Computed values

When rhombohedral Cs3 I9 Sn2 [R3m, rhombohedral] is calculated with r2SCAN+rVV10, the total magnetic moment per atom is 0.00 μB per atom.
When YCl3 [P63/m] is calculated with r²SCAN, the volume is 24.3 Å³ per atom. In the lab, YCl3 (C2/m) shows a volume of 31.05 Å³/atom (diffraction).